When rhombohedral Sc$_4$TiTaMo$_4$C$_{10}$ (R$\bar{3}$m, No. 166) is calculated with linear response in r2SCAN, the electron-phonon coupling λ is 1.39. We ran DFT-r2SCAN on Ag2ZnSnTe4 (I-4) (temperature: 300) and found that its lattice thermal conductivity in its best direction at 300 K by the Boltzmann equation in r2SCAN is 1.76 W/(m K), its mean lattice thermal conductivity with one isotope of each element at 300 K by the Boltzmann equation in r2SCAN is 1.69 W/(m K), its share of the heat-carrying phonons' scattering that is by four-phonon collisions at 300 K by the Boltzmann equation in r2SCAN is 25.9 %, its free path beyond which half of the heat is carried at 300 K by the Boltzmann equation in r2SCAN is 110.6 nm, its lattice thermal conductivity along a at 300 K by the Boltzmann equation in r2SCAN is 1.65 W/(m K) and its lattice thermal conductivity along b at 300 K by the Boltzmann equation in r2SCAN is 1.65 W/(m K). When tetragonal ZnAl$_2$SnN$_4$ (P$\bar{4}$2m, No. 111) is calculated with DFT-r2SCAN, the shear modulus is 98 GPa and the Young's modulus is 249 GPa. We ran r2SCAN+rVV10 on a (0 0 1)-oriented surface of tetragonal CsAu$_3$Ga$_4$ (P4/mmm, No. 123) and found that its work function is 1.57 eV. Experimentally, YFeO3 (Pnma) has a band gap of 2.58 eV and a band gap of 2.58 eV (indirect, n-type). Experimentally, YFeO3 (perovskite, Pnma) has a density of 5.667 g/cm³ (from unit-cell volume). When rhombohedral YFeO$_3$ (R3c, No. 161) is calculated with r2SCANh, the calculated least direct gap is 3.46 eV, the calculated band gap with spin-orbit coupling is 3.41 eV, the density is 5.54 g/cm³ and the energy above competing phases is 49 meV/atom. In experiments on Mg3Sb2 (P-3m1), the thermal conductivity is 1.55 W/(m K) (single crystal, in the basal plane, steady state below 300 K) and the thermal conductivity is 1.4 W/(m K) (300 K, lattice part, p-type, approximate). We ran r2SCAN+rVV10 on Mg3Sb2 (P-3m1) and found that its lattice thermal conductivity along a at 300 K by the Boltzmann equation in r2SCAN is 1.54 W/(m K), its lattice thermal conductivity along b at 300 K by the Boltzmann equation in r2SCAN is 1.54 W/(m K), its lattice thermal conductivity along c at 300 K by the Boltzmann equation in r2SCAN is 1.57 W/(m K), its free path beyond which half of the heat is carried at 300 K by the Boltzmann equation in r2SCAN is 7.5 nm, its mean lattice thermal conductivity with one isotope of each element at 300 K by the Boltzmann equation in r2SCAN is 1.57 W/(m K) and its share of the heat-carrying phonons' scattering that is by four-phonon collisions at 300 K by the Boltzmann equation in r2SCAN is 14.0 %. We ran DFT-r2SCAN on Al3Zr10N16 (R-3m) and found that its contrast of the reflectance between polarisations at 555 nm is 2 points. When rhombohedral CrZrV$_2$O$_6$ (R3, No. 146) is calculated with hybrid HSE06, quasi-harmonic to first order, the mean linear thermal expansion at 300 K by HSE06 is 5.4 10⁻⁶/K, the mean linear thermal expansion from 300 to 1000 K by HSE06 is 6.9 10⁻⁶/K, the mean Grüneisen parameter at 300 K by HSE06 is 1.10 and the thermal pressure coefficient at 300 K by HSE06 is 3.18 MPa/K.